Na3Cu7S7 (R3m) | PET-MAD, harmonic (on a structure that the potential relaxed and DFT didn't) | wavenumber of the lowest-lying q = 0 optical phonon computed with an ML potential (negative for an unstable mode) 30 cm-1 | highest zone-centre mode wavenumber from an ML force field neglecting LO/TO splitting 351 cm-1 | lowest phonon frequency at cell-doubling wavevectors from a machine-learning potential (negative if imaginary) 15 cm-1 | imaginary soft-mode frequency from an ML potential (most negative value, 0 if none) 0 cm-1 | highest phonon wavenumber calculated with a machine-learning force field 411 cm-1 | ⟨ω_ph⟩ (ML potential) 184 cm-1
silica sodalite (SiO2) (Im-3m) | PET-MAD, harmonic (on a structure that the potential relaxed and DFT didn't) | wavenumber of the lowest-lying q = 0 optical phonon computed with an ML potential (negative for an unstable mode) -63 cm-1 | highest zone-centre mode wavenumber from an ML force field neglecting LO/TO splitting 1185 cm-1 | lowest phonon frequency at cell-doubling wavevectors from a machine-learning potential (negative if imaginary) -47 cm-1 | imaginary soft-mode frequency from an ML potential (most negative value, 0 if none) -63 cm-1 | highest phonon wavenumber calculated with a machine-learning force field 1219 cm-1; vs measured: SiO2 (rutile (stishovite), P42/mnm): highest zone-centre phonon = 967 cm⁻¹ (Raman scattering)
C2NCl5 (P21/m) | PET-MAD, harmonic (on a structure that the potential relaxed and DFT didn't) | wavenumber of the lowest-lying q = 0 optical phonon computed with an ML potential (negative for an unstable mode) 5 cm-1 | highest zone-centre mode wavenumber from an ML force field neglecting LO/TO splitting 2196 cm-1 | lowest phonon frequency at cell-doubling wavevectors from a machine-learning potential (negative if imaginary) 5 cm-1 | imaginary soft-mode frequency from an ML potential (most negative value, 0 if none) 0 cm-1 | highest phonon wavenumber calculated with a machine-learning force field 2199 cm-1 | ⟨ω_ph⟩ (ML potential) 349 cm-1
CrNiRh (Pmma) | PET-OMat, harmonic, on a structure that the potential relaxed and DFT didn't | wavenumber of the lowest-lying q = 0 optical phonon computed with an ML potential (negative for an unstable mode) 100 cm-1 | highest zone-centre mode wavenumber from an ML force field neglecting LO/TO splitting 256 cm-1 | lowest phonon frequency at cell-doubling wavevectors from a machine-learning potential (negative if imaginary) 54 cm-1 | imaginary soft-mode frequency from an ML potential (most negative value, 0 if none) 0 cm-1 | highest phonon wavenumber calculated with a machine-learning force field 287 cm-1 | ⟨ω_ph⟩ (ML potential) 178 cm-1
NaBaP (P63/mmc), element: Ba | PET-MAD, harmonic (on a structure that the potential relaxed and DFT didn't) | wavenumber of the lowest-lying q = 0 optical phonon computed with an ML potential (negative for an unstable mode) -37 cm-1 | highest zone-centre mode wavenumber from an ML force field neglecting LO/TO splitting 263 cm-1 | lowest phonon frequency at cell-doubling wavevectors from a machine-learning potential (negative if imaginary) -50 cm-1 | imaginary soft-mode frequency from an ML potential (most negative value, 0 if none) -50 cm-1 | highest phonon wavenumber calculated with a machine-learning force field 285 cm-1
NbAuZn (P63/mmc) | PET-MAD, harmonic, on a structure that the potential relaxed and DFT didn't | wavenumber of the lowest-lying q = 0 optical phonon computed with an ML potential (negative for an unstable mode) 69 cm-1 | highest zone-centre mode wavenumber from an ML force field neglecting LO/TO splitting 205 cm-1 | lowest phonon frequency at cell-doubling wavevectors from a machine-learning potential (negative if imaginary) 57 cm-1 | imaginary soft-mode frequency from an ML potential (most negative value, 0 if none) 0 cm-1 | highest phonon wavenumber calculated with a machine-learning force field 225 cm-1 | ⟨ω_ph⟩ (ML potential) 133 cm-1
BeMnAl2O6 (P21) | PET-OMat, harmonic (on a structure that the potential relaxed and DFT didn't) | wavenumber of the lowest-lying q = 0 optical phonon computed with an ML potential (negative for an unstable mode) 180 cm-1 | highest zone-centre mode wavenumber from an ML force field neglecting LO/TO splitting 897 cm-1 | lowest phonon frequency at cell-doubling wavevectors from a machine-learning potential (negative if imaginary) 107 cm-1 | imaginary soft-mode frequency from an ML potential (most negative value, 0 if none) 0 cm-1 | highest phonon wavenumber calculated with a machine-learning force field 967 cm-1 | ⟨ω_ph⟩ (ML potential) 482 cm-1
silver thioarsenate (Ag3AsS4) (I-42m), element: Ag | PET-MAD, harmonic, on a structure that the potential relaxed and DFT didn't | wavenumber of the lowest-lying q = 0 optical phonon computed with an ML potential (negative for an unstable mode) 19 cm-1 | highest zone-centre mode wavenumber from an ML force field neglecting LO/TO splitting 352 cm-1 | lowest phonon frequency at cell-doubling wavevectors from a machine-learning potential (negative if imaginary) 14 cm-1 | imaginary soft-mode frequency from an ML potential (most negative value, 0 if none) 0 cm-1 | highest phonon wavenumber calculated with a machine-learning force field 379 cm-1 | ⟨ω_ph⟩ (ML potential) 164 cm-1